Nb2MoZn (P4/mmm, no. 123), -2.25% axial strain along [110] at fixed cross-section by BEEF-vdW => average DOS within approximately ±0.2 eV of the Fermi level 0.505 states/eV per atom, E(ε) − E(0) 8.512 meV atom⁻¹, σ_uniaxial (tensile > 0) -6.961 GPa
ScCu4Cd (F-43m, no. 216) by PBEsol => formation energy per atom -0.25 eV atom⁻¹
ordered Cd0.75Zn0.25Te (Amm2, no. 38) by M08-HX => calculated bandgap 4.03 eV
NiPtF6 (R-3), -1.5% biaxial strain in the (10-10) plane by SevenNet-0 (machine-learned potential) => cell volume per atom 12.7 Å3/atom [experimental value: unstrained NiPtF6 (R-3): volume 12.00 Å³/atom (diffraction)]
ordered Zr0.75Ti1.25N (Imm2, no. 44) by r2SCAN => density ρ 5.737 g/cm3, ⟨dNN⟩ 2.120 Å, lattice constant a 6.266 Å, b-axis lattice constant 7.005 Å, cell parameter along the c axis 7.506 Å, mean separation ⟨d⟩ between zirconium and its 3 closest neighbors 2.234 Å
Ga3NSb2 (Pmm2, no. 25) by r2SCAN => density ρ 5.913 g/cm3, ⟨dNN⟩ 2.261 Å, lattice constant a 3.952 Å, b-axis lattice constant 12.05 Å, cell parameter along the c axis 5.503 Å, average distance from the Sb site to its 4 nearest neighbors 2.630 Å
La6Cd3In (Pmm2) by HISS (remark: doubtful) => average DOS within approximately ±0.2 eV of the Fermi level 0.847 states/eV per atom
ZrS2Br2 (C2/m, no. 12), (001) biaxial strain, ε∥ = +2%, ε⊥ = 0 by PBE0-1/3 => calculated direct gap Eg,dir 3.719 eV